Computed values

## PdCo$_{4}$ (No. 12)
r2SCAN results
volume: 11.7 Å³/atom

## CeNiGe (P63/mmc)
r2SCAN results
volume: 19.1 Å³/atom
lab value: CeNiGe (Pnma): volume = 18.83 Å³/atom (diffraction)

## Hf2TaCo9 (R-3m), +2.25% biaxial strain in the (0001) plane
PBEsol results
volume: 12.4 Å³/atom

## Zr$_{2}$FeZn$_{3}$ (No. 194)
MACE-MPA-0 (machine-learned potential) results
volume: 16.0 Å³/atom

## C$_{8}$H$_{14}$O$_{4}$ (No. 1), +0.5% (010) biaxial strain
r²SCAN+D3(BJ) results
volume: 8.1 Å³/atom
lab value: unstrained C8H14O4 (P1): volume = 8.53 Å³/atom (296 K, diffraction)

## Sc$_{4}$IrPt$_{2}$Zn (No. 166)
PET-OMAD-S (machine-learned potential) results
volume: 17.1 Å³/atom

## layered perovskite Sr2MoO4 (I4/mmm)
PET-MAD-S 1.6 (machine-learned potential) results
volume: 14.0 Å³/atom

## Sc5Sb3S (P63/mcm)
r2SCAN results
volume: 21.4 Å³/atom

## Ca$_{2}$TiO$_{4}$ (No. 139)
MACE-MPA-0 (machine-learned potential) results
volume: 12.7 Å³/atom

## NbTaCu₂Al₄ intermetallic (C2)
PBEsol results
volume: 14.9 Å³/atom

## TaNbN (No. 8)
PBEsol results
volume: 13.1 Å³/atom

## Pt4Ni3PdAu4Al4 (I4mm)
HSE06 results
volume: 14.3 Å³/atom

## Mg$_{6}$TeSe$_{5}$ (No. 12)
PBEsol results
volume: 21.1 Å³/atom

## Y$_{3}$ZrRh$_{4}$ (No. 123), +2% (001) biaxial strain
PBEsol results
volume: 19.2 Å³/atom

## Sc$_{6}$Zn$_{7}$ (No. 166)
r2SCAN results
volume: 18.1 Å³/atom

## ScSiGe (Cmcm)
HSE06 results
volume: 17.6 Å³/atom